Calculated properties

SSe3Sn8Te4 in No. 12 by DFT (PBEsol) => atomic volume 28 Å³ per atom
AgCrTe2 in No. 164 by DFT (PBEsol) => atomic volume 23 Å³ per atom
LaScB2O6 in R-3, -1.5% uniaxial strain along [11-20] by SCAN => atomic volume 12 Å³ per atom
GaIn3SSe3 in No. 156 by PBE+D3(BJ) => atomic volume 27 Å³ per atom
AlCdZn in No. 99 by PET-OMat-S (machine-learned potential) => atomic volume 19 Å³ per atom
wurtzite boron monophosphide by MACE-MPA-0 (machine-learned potential) => atomic volume 12 Å³ per atom; vs measured: BP (F-43m): volume = 11.77 Å³/atom (diffraction)
O8Ti3Zr in No. 121 by MACE-MPA-0 (machine-learned potential) => atomic volume 11 Å³ per atom
lead titanium oxide (PbTiO3) in No. 38, (100) plane strained biaxially by -1% by DFT (PBE) => atomic volume 13 Å³ per atom; vs measured: unstrained PbTiO3 (P4mm): volume = 12.68 Å³/atom (298 K, diffraction)
TaSi in P63/mmc by MACE-MPA-0 (machine-learned potential) => atomic volume 21 Å³ per atom
Co5FeMnPt in No. 47, -2% uniaxial deformation along [010] by MACE-MPA-0 (machine-learned potential) => atomic volume 12 Å³ per atom
δ-hafnium mononitride by DFT (PBE) => atomic volume 12 Å³ per atom; vs measured: volume = 11.53 Å³/atom (diffraction)
O9Pb3TiZr2 in No. 38, at 6 GPa by DFT (PBE) => atomic volume 14 Å³ per atom
AlCo2Ti in No. 123, -1.5% uniaxial deformation along [001] by SevenNet-0 (machine-learned potential) => atomic volume 12 Å³ per atom
kesterite-type copper zinc tin sulfide by SevenNet-0 (machine-learned potential) => atomic volume 20 Å³ per atom; vs measured: volume = 20.02 Å³/atom (293 K, diffraction)
MgY2GeS6 in P-6m2, at 4 GPa by DFT (PBE) => atomic volume 22 Å³ per atom
KO6ScSn2 in No. 38 by DFT (PBEsol) => atomic volume 13 Å³ per atom
SnSi9 in R3m by GFN1-xTB (tight binding) => atomic volume 23 Å³ per atom
GeSiO4 in P63, -0.5% biaxial strain in the (0001) plane by MACE-MPA-0 (machine-learned potential) => atomic volume 17 Å³ per atom
As8B5Sb3 in No. 6 by DFT (r2SCAN) => atomic volume 21 Å³ per atom
tetrataenite (FeNi), (001) plane strained biaxially by +2% by EAM (force field) => atomic volume 10 Å³ per atom; vs measured: unstrained FeNi (P4/mmm): volume = 11.49 Å³/atom (diffraction)
α′-Ag3In in No. 221 by PET-MAD-S 1.6 (machine-learned potential) => atomic volume 18 Å³ per atom; vs measured: volume = 17.79 Å³/atom (diffraction)
lead zirconate titanate 50/50 (Pb2ZrTiO6) in No. 87, (001) plane strained biaxially by -1.5% by DFT (LDA) => atomic volume 12 Å³ per atom
As2Ga5P2Sb in No. 8, (001) plane strained biaxially by -3% by GFN1-xTB (tight binding) => atomic volume 23 Å³ per atom
W3Ag2 in Fmmm, -1.2% biaxial strain in the (100) plane by DFT (PBEsol) => atomic volume 16 Å³ per atom